Computed values

Calculations on SrMgIrO6 [P312, #149] with r²SCAN yield an atomic volume of 13.8 Å^3/atom.
With r²SCAN, we obtain for hafnium lead carbide MAX phase an atomic volume of 17.9 Å^3/atom.
Calculations on TlCdInBr6 [P312, #149] with HSE06 yield an atomic volume of 36.0 Å^3/atom.
With HSE06, we obtain for Ca5N2Se2 [C2/m] an atomic volume of 21.9 Å^3/atom.
With r²SCAN+SOC, we obtain for Sc3Ru2Ga [P4/mmm, #123] an atomic volume of 17.1 Å^3/atom.
As measured, CaPSe3 (P21/c) has a volume of 24.90 Å³/atom (diffraction). Calculations on CaPSe3 [P21/c, #14] with PET-OMAD-S (machine-learned potential) yield an atomic volume of 24.0 Å^3/atom.
With r²SCAN, we obtain for NbCuSn [Pnma, #62] an atomic volume of 17.1 Å^3/atom.
Calculations on Hf2Pt3 [I4/mmm, #139] with PET-OMAD-S (machine-learned potential) yield an atomic volume of 17.2 Å^3/atom.